Calculated properties

zinc aluminate spinel (Fd3̄m, #227), under biaxial strain of -3% in the (110) plane, other dimensions fixed by SCAN0 -> computed lowest direct bandgap 7.534 eV
Bi₂Si₂O₇ (C2/m, #12), at 12 GPa by evGW0@PBEsol -> computed lowest direct bandgap 4.551 eV
Tl3TeBr (C2/m), +1.5% biaxial strain in the (100) plane by HSEsol -> computed lowest direct bandgap 1.071 eV
ZnMoN2 (P63/mmc), +1.5% biaxial strain in the (10-10) plane by DFT-LDA (remark: doubtful: the gap is so narrow that the bands may be crossed or inverted) -> computed lowest direct bandgap 1.403 eV
Rb₂KZrOF₅ (I4mm, #107) by AM05 -> computed lowest direct bandgap 4.766 eV
molybdenum dinitride (P6̄m2, #187), -2% (0001) biaxial strain by OFR2 -> computed lowest direct bandgap 1.186 eV
Pb₂Zn₃S₃Te₂ (R3m, #160) by HSE06 hybrid DFT (remark: doubtful) -> computed lowest direct bandgap 0.811 eV
YAgSe₂ (P2/m, #10), same cell size and shape as YAgS₂ by DD-RSH-CAM+SOC -> computed lowest direct bandgap 2.565 eV
GaAl2PSb2 (P3m1) by HSE06 hybrid DFT -> computed lowest direct bandgap 0.192 eV
BeCdZn₂Se₄ (R3m, #160), same cell size and shape as BeCdZn₂S₄ by DSH+SOC -> computed lowest direct bandgap 2.827 eV
InGa₂AlSb₄ (P4̄2m, #111), +1% (001) biaxial strain by CAM-B3LYP -> computed lowest direct bandgap 2.686 eV, energy relative to the unstrained structure 1.619 meV/atom, ⟨σ∥⟩ (tension positive) 0.903 GPa
CaHe₂HfF₆ (Fm3̄m, #225) by DFT (PBEsol) -> computed lowest direct bandgap 7.720 eV
Ga3PN2 (Cmc21), on the lattice of Ga3AsN2 by DSH -> computed lowest direct bandgap 2.790 eV
Pb₃S₂Se (Cmcm, #63) by evGW0@r2SCAN -> computed lowest direct bandgap 1.706 eV
Rb₃RhH₆ (Fm3̄m, #225), -0.8% strain applied along the [110] axis by HISS+SOC -> computed lowest direct bandgap 5.171 eV
Sr₄BaTe₅ (I4/mmm, #139) by revM06 -> computed lowest direct bandgap 3.775 eV
CdHgZn₂Te₄ (Cm, #8) by optB86b-vdW -> computed lowest direct bandgap 0.283 eV
cadmium(II) bromide (P3m1, #156) by mBEEF -> computed lowest direct bandgap 3.812 eV [observed: CdBr2 (R-3m): band gap = 4.5 eV]
InAlPAs (Cc) by r2SCAN meta-GGA -> computed lowest direct bandgap 1.771 eV
AgNCO (Cmcm, #63), -2% (100) biaxial strain by r2SCAN+D3(BJ) -> computed lowest direct bandgap 2.741 eV
arsenopyrite-type RuSbS by r2SCAN meta-GGA -> computed lowest direct bandgap 1.273 eV
Ca₂BiSbO₆ (R3̄, #148), same cell size and shape as Ba₂BiSbO₆ by HSE06 hybrid DFT -> computed lowest direct bandgap 3.759 eV
SnGeSeTe (P2₁/m, #11), +2% strain applied along the [010] axis by DD-PBE0 (remark: doubtful: the step to a band edge, which was taken from another method's bands, may not hold here) -> computed lowest direct bandgap 0.676 eV
B₂NAs (P4̄m2, #115), at 7.5 GPa by HSE06 hybrid DFT -> computed lowest direct bandgap 0.849 eV
RbNaO (F-43m) by DD-PBE0 -> computed lowest direct bandgap 4.090 eV, median optical transition energy E_med 9.442 eV
GaAl2P3 (I-4m2) by DFT (PBEsol) -> computed lowest direct bandgap 1.730 eV
Cu2ZnSnS4 (I-4) by r2SCAN+SOC -> computed lowest direct bandgap 0.467 eV
ScAlN₂ (R3̄m, #166) by PBE0 -> computed lowest direct bandgap 3.395 eV
ZnCd₂C₃N₆ (C2/m, #12), +1% (010) biaxial strain by optPBE-vdW -> computed lowest direct bandgap 2.318 eV
Mg₄CdZnO₆ (P3̄m1, #164) by WC -> computed lowest direct bandgap 2.236 eV
SrSnSe₂ (R3̄m, #166) by HSE06 hybrid DFT -> computed lowest direct bandgap 1.630 eV, mh* (harmonic average over directions) 0.336 m0
scheelite-type barium molybdate by DD-r2SCANH -> computed lowest direct bandgap 7.044 eV [observed: optical gap = 4.43 eV (at an unstated temperature, by optical absorption, on a single crystal)]